Computed values

DFT (LDA) run on AlMg (Pmmm, no. 47) finished: calculated band gap = 0.0 eV; vs lab value: AlMg (phase not stated): band gap 0 eV (metallic, no gap)
r2SCANh+SOC run on HP-Bi2O3, (10-10)-plane biaxial strain: +1.6% finished: volume = 17 Å³/atom; vs lab value: unstrained Bi2O3 (P-421c): volume 16.88 Å³/atom (diffraction)
TASK run on antifluorite K2O (Fm-3m, no. 225) finished: calculated direct gap Eg,dir = 4.878 eV
DFT (r2SCAN) run on rock-salt LaO, (001)-plane biaxial strain: +3% finished: D_calc = 7.218 g cm⁻³, mean nearest-neighbour distance = 2.534 Å, smallest first-neighbour distance of oxygen = 2.534 Å, maximum first-shell bond length around oxygen = 2.652 Å, strain perpendicular to the (001) plane = -1.548 %
rev-vdW-DF2 run on L12 SnPt3 (Pm-3m, no. 221), (001)-plane biaxial strain: +2% finished: density of states N(E) averaged over approximately EF ± 0.2 eV = 0.301 states/eV per atom, mean carrier speed at the Fermi energy = 3.198 10⁵ m/s, energy relative to the unstrained structure = 8.344 meV/atom, mean in-plane stress σ∥ (positive = tensile) = 3.826 GPa
PET-MAD-S 1.6 (machine-learned potential) run on Ir4YCa (F-43m, no. 216) finished: lowest Γ-point phonon frequency excluding acoustic modes (imaginary reported as negative) = 54.67 cm^-1
PBEsol+SOC run on CrCo2In (Fm-3m) finished: density of states N(E) averaged over approximately EF ± 0.2 eV = 1.184 states/eV per atom, max. atomic spin moment ms = 1.817 μB, largest orbital moment magnitude on any atom = 0.017 μB
DFT-PBEsol run on CsSrAlI6 (P312) finished: electron effective mass = 0.64 mₑ